In the lab, GaS (P63/mmc) shows a refractive index of 2.715 (at 633 nm). r2SCAN, of the electrons alone gives monoclinic gallium(II) sulfide (GaS) (C2/m, monoclinic) a birefringence of 0.422 and a refractive index of 2.455.

r2SCAN, of the electrons alone predicts that monoclinic InTeI (P2_1/c, monoclinic) has a birefringence of 0.414 and a refractive index of 2.504.

r2SCAN, of the electrons alone, at long wavelengths predicts that rhombohedral ScAuS2 (R-3m, rhombohedral) has a birefringence of 0.380 and a refractive index of 2.699.

r2SCAN, of the electrons alone, at long wavelengths gives monoclinic Bi2TeO6 (P2_1/c, monoclinic) a birefringence of 0.096 and a refractive index of 2.333.

r2SCAN, of the electrons alone, at long wavelengths predicts that rhombohedral NaGeBr3 (R3c, rhombohedral) has a birefringence of 0.004 and a refractive index of 1.950.

HSE06, of the electrons alone, at long wavelengths gives monoclinic Hg2CaB6O12 (C2, monoclinic) a birefringence of 0.227 and a refractive index of 1.663.

Experimentally, CdMoTeO6 (P-421m) has a size of the birefringence of 0.2868 (at 514 nm, optically negative, ordinary less extraordinary index). r2SCAN, of the electrons alone, at long wavelengths predicts that tetragonal cadmium telluromolybdate (CdMoTeO6) (P-42_1m, tetragonal) has a birefringence of 0.230 and a refractive index of 2.113.

r2SCAN, of the electrons alone, at long wavelengths predicts that orthorhombic Bi2PdCs2 (Cmcm, orthorhombic) has a birefringence of 0.566 and a refractive index of 3.010.

r2SCAN, of the electrons alone, at long wavelengths gives CsTlCl2 (Fm-3m) a birefringence of 0.000 and a refractive index of 1.923.

r2SCAN, of the electrons alone gives orthorhombic SnInTlTe4 (I222, orthorhombic) a birefringence of 0.399 and a refractive index of 3.150.

HSE06, of the electrons alone, at long wavelengths predicts that rhombohedral KInC2O6 (R-3, rhombohedral) has a birefringence of 0.205 and a refractive index of 1.583.

r2SCAN, of the electrons alone gives orthorhombic TaTiO4I (Pmm2, orthorhombic) a birefringence of 0.338 and a refractive index of 2.552.

r2SCAN, of the electrons alone, at long wavelengths predicts that monoclinic Al2NaKSe4 (C2, monoclinic) has a birefringence of 0.188 and a refractive index of 2.030.

In the lab, Be2GeO4 (R-3) shows a refractive index of 1.72 (powder, at 589 nm, in the basal plane, grain immersion in white light). r2SCAN, of the electrons alone, at long wavelengths predicts that Be2GeO4 (R-3) has a birefringence of 0.018 and a refractive index of 1.727.

r2SCAN, of the electrons alone, at long wavelengths predicts that orthorhombic CuK2As (Cmcm, orthorhombic) has a birefringence of 0.545 and a refractive index of 2.447.

r2SCAN, of the electrons alone, at long wavelengths gives tetragonal Pb5Tl2F12 (I4/mmm, tetragonal) a birefringence of 0.040 and a refractive index of 1.861.